Calculated properties

r²SCAN run on FePt₃ (Pmmn) finished: E_f = -0.23 eV atom⁻¹; vs expt.: FePt3 (Pm-3m): formation enthalpy = -82.6 kJ/mol (give or take 0.024)